ZnZrO3 (space group Pnma) by PBEsol → enthalpy of formation -2.6 eV per atom
B2NAs (space group Pmn2_1) by optPBE-vdW → enthalpy of formation 0.0 eV per atom
Ga2AlIn2Sb5 (space group R3m) by r²SCAN+SOC → enthalpy of formation -0.2 eV per atom
YTaO4 (space group Cmc2_1) by r²SCAN+rVV10 (remark: doubtful: it includes the strain energy of another functional's geometry) → enthalpy of formation -3.5 eV per atom [measured: YTaO4 (M' monoclinic, P2/c): formation enthalpy -2067 kJ/mol (powder, 298 K, oxide melt solution calorimetry with literature oxide enthalpies)]
Hf4Mo (space group I4/m) by HSE06 → enthalpy of formation 0.0 eV per atom
ordered In0.2Al0.8Sb (space group I-4) by SevenNet-l3i5 (machine-learned potential) → enthalpy of formation -0.2 eV per atom
Cs2SrCd2S4 (space group C2/m) by PBEsol → enthalpy of formation -1.2 eV per atom
PdSnSe2 (space group R-3m) by r2SCAN → enthalpy of formation -0.3 eV per atom
C3Si7 (space group R3m) by MS-B86bl → enthalpy of formation 0.3 eV per atom
SrPdZn4 (space group P-6m2) by PET-OMat-S (machine-learned potential) → enthalpy of formation -0.4 eV per atom
Cu3SbTe4 (space group I-42m) by LDA → enthalpy of formation 0.0 eV per atom
CaRhO6I (space group P312) by LAK → enthalpy of formation -1.5 eV per atom
ZnIn2S2Se2 (space group C2) by LAK (remark: doubtful: it includes the strain energy of another functional's geometry) → enthalpy of formation -0.9 eV per atom
MgScZn2 (space group Fm-3m) by LDA → enthalpy of formation -0.3 eV per atom
Zn8S6TeSe (space group Pm) by MACE-MPA-0 (machine-learned potential) → enthalpy of formation -0.7 eV per atom
Ag2GeSSe2 (space group Cmc21) by r2SCAN → enthalpy of formation -0.3 eV per atom
LiTlCl2 (space group Cmcm) by PBEsol → enthalpy of formation -1.4 eV per atom
Be2Cd2SeTe3 (space group Fmm2) by PBEsol+D3(BJ) (remark: doubtful: it includes the strain energy of another functional's geometry) → enthalpy of formation -0.3 eV per atom
SrAuSi (space group Pmma) by r2SCAN → enthalpy of formation -0.7 eV per atom
Sr2Cd2In6O12Te (space group Fmm2) by TM → enthalpy of formation -1.5 eV per atom
Ba2BO3Br (space group P321) by PBEsol → enthalpy of formation -2.7 eV per atom
TiVC (space group P4/nmm) by SCAN → enthalpy of formation -0.7 eV per atom
FrPdS2 (space group Cmcm) by PBEsol (remark: doubtful: two programs disagree under PBEsol) → enthalpy of formation -0.6 eV per atom
Sc2TiGeO7 (space group Cm) by PBEsol → enthalpy of formation -3.0 eV per atom